Computed values

Calculations on C5Si3 (space group P3m1, No. 156) with SevenNet-0 (machine-learned potential) yield an enthalpy of formation of 0.32 eV atom⁻¹.
Calculations on AsGa3In4P6 (space group Cm, No. 8) with LDA yield an enthalpy of formation of -0.26 eV atom⁻¹.
Calculations on TiSi3C4 (space group P-43m) with LDA (remark: doubtful: it includes the strain energy of another functional's geometry) yield an enthalpy of formation of -0.13 eV atom⁻¹.
Calculations on Al4BaGe2Si2Zr (space group P2/m, No. 10) with vdW-DF-C09 yield an enthalpy of formation of -0.26 eV atom⁻¹.
With PBEsol, we obtain for ordered CdSn0.5Ge0.5O3 (space group R3, No. 146) an enthalpy of formation of -1.45 eV atom⁻¹.
Calculations on As3O14SbSi2 (space group P3, No. 143) with PBE+D2 (remark: doubtful: it includes the strain energy of another functional's geometry) yield an enthalpy of formation of -1.46 eV atom⁻¹.
Calculations on In5GaSb2As4 (space group Pm) with MACE-MPA-0 (machine-learned potential) yield an enthalpy of formation of -0.20 eV atom⁻¹.
Calculations on rhombohedral KNbO3 (space group R3m) with SevenNet-l3i5 (machine-learned potential) yield an enthalpy of formation of -2.45 eV atom⁻¹. Measurements on KNbO3 (orthorhombic perovskite, Amm2) find a formation enthalpy of -1336 kJ/mol, or -2.769 eV/atom (powder, 298 K, oxide melt solution calorimetry with thermochemical cycle).
With optB88-vdW, we obtain for ordered Mg0.5Zn0.5O (space group Cm, No. 8) an enthalpy of formation of -2.45 eV atom⁻¹.
With LDA, we obtain for Sc3Ga2N5 (space group I4/mmm) (remark: doubtful: it includes the strain energy of another functional's geometry) an enthalpy of formation of -1.51 eV atom⁻¹.
Calculations on ordered Si0.5Ge0.375Sn0.125 (space group Pm, No. 6) with optB86b-vdW (remark: doubtful: it includes the strain energy of another functional's geometry) yield an enthalpy of formation of 0.09 eV atom⁻¹.
With PBE, we obtain for potassium hexafluorotitanate(IV) (K2TiF6) (space group P-3m1, No. 164) an enthalpy of formation of -3.25 eV atom⁻¹.
Calculations on VGe2Sb (space group R3m) with PBEsol yield an enthalpy of formation of 0.16 eV atom⁻¹.
Calculations on ordered Sn0.125Si0.375Ge0.5 (space group P-43m, No. 215) with PBEsol yield an enthalpy of formation of 0.06 eV atom⁻¹.
With AM05, we obtain for As7Fe3NiSb (space group Pm, No. 6) (remark: doubtful: it includes the strain energy of another functional's geometry) an enthalpy of formation of -0.27 eV atom⁻¹.
Calculations on AsGaNi2 (space group Pmc2_1, No. 26) with MACE-MPA-0 (machine-learned potential) yield an enthalpy of formation of -0.32 eV atom⁻¹.
Calculations on Hf4N7Ti3 (space group R-3m, No. 166) with PBEsol yield an enthalpy of formation of -1.87 eV atom⁻¹.
With PET-OMat-S (machine-learned potential), we obtain for manganese ditelluride (MnTe2) (space group Pa-3, No. 205) an enthalpy of formation of -0.19 eV atom⁻¹. Measurements on it find a formation enthalpy of -124.7 kJ/mol, or -0.4308 eV/atom (powder, 298 K, EMF with liquid electrolyte).
With rVV10, we obtain for N2TaW (space group P-6, No. 174) (remark: doubtful: it includes the strain energy of another functional's geometry) an enthalpy of formation of -0.65 eV atom⁻¹.
With PBEsol, we obtain for AgBr2Cl3Li2Na2 (space group Imm2, No. 44) an enthalpy of formation of -1.48 eV atom⁻¹.
Calculations on tantalum mononitride (TaN) (space group P-62m, No. 189) with PBEsol yield an enthalpy of formation of -1.36 eV atom⁻¹. As measured, TaN (phase not stated) has a formation enthalpy of -252.3 kJ/mol (298 K).
With rSCAN, we obtain for AgK2P (space group Cmcm, No. 63) (remark: doubtful: it includes the strain energy of another functional's geometry) an enthalpy of formation of -0.42 eV atom⁻¹.
Calculations on ordered Na0.5Li0.5Cl (space group R-3m, No. 166) with PBEsol yield an enthalpy of formation of -1.85 eV atom⁻¹.
Calculations on a nanosheet of GeS2Sb2Te2 (space group R3m, No. 160) (1 layer) with PBEsol (remark: doubtful: it includes the strain energy of another functional's geometry) yield an enthalpy of formation of -0.10 eV atom⁻¹.